{"formula": "Mg3Hg3SeTe5", "sg": "P3m1, no. 156", "xc": "DFT (LDA)", "cell volume per atom [Å³/atom]": 32.4}
{"formula": "CrSe", "sg": "Fm-3m", "case": "at 3 GPa", "xc": "DFT-PBEsol", "cell volume per atom [Å³/atom]": 17.2, "experiment": "CrSe (P63/mmc) at ambient pressure: volume 17.97 Å³/atom (diffraction)"}
{"formula": "W3Mo5N8", "sg": "P-6m2", "case": "at 20 GPa", "xc": "MACE-MPA-0 (machine-learned potential)", "cell volume per atom [Å³/atom]": 9.5}
{"formula": "Si2GeSn", "sg": "R3m", "case": "+1% uniaxial strain along [0001]", "xc": "DFT-PBE", "cell volume per atom [Å³/atom]": 25.0}